Calculated properties

formula; space group; system; theory; remark; calculated max. energy gap near EF [eV]; calculated HOMO-LUMO gap [eV]; observed
ordered W0.5Mo0.5Se2; P-6m2, No. 187; neutral tungsten-on-selenium antisite defect (next to 3 W), 24-atom cell; GFN1-xTB (tight binding); doubtful: it relaxed to a cell whose proportions differ from the given one's by over 8%; 0.408; 0.000; W0.5Mo0.5Se2 (monolayer, P63/mmc): optical gap 1.57 eV (monolayer, 300 K, photoluminescence)